Calculated properties

| Crystal | Space group | Case | Theory | Mean atomic volume [Å3/atom] | measured |
|---|---|---|---|---|---|
| La2VMoN4 | P-6m2 | +3% biaxial strain in the (0001) plane | DFT (PBE) | 12.9 | - |
| antifluorite lithium telluride | - | at 2 GPa | DFT (PBEsol) | 20.9 | Li2Te (Fm-3m) at ambient pressure: volume 22.93 Å³/atom (diffraction) |
| cubic Laves phase Au2Pb | - | +3.6% biaxial strain in the (110) plane | DFT-LDA | 21.3 | unstrained Au2Pb (Fd-3m): volume 20.75 Å³/atom (diffraction) |
| Cu2InAlO4 | P-3m1 | +3.6% uniaxial strain along [1-100] | DFT-LDA | 11.7 | - |
| eta-carbide W3Fe3C | - | - | DFT (PBE) | 12.1 | - |
| Li2AuIn | F-43m | at 5 GPa | PET-OMat-S (machine-learned potential) | 16.1 | Li2AuIn (F-43m) at ambient pressure: volume 16.90 Å³/atom (diffraction) |
| Ba2PbSnO6 | P4/mmm | - | DFT (PBE) | 16.1 | - |
| Au (gold) | Fm-3m | - | DFT (PBEsol) | 17.0 | volume 16.96 Å³/atom (diffraction) |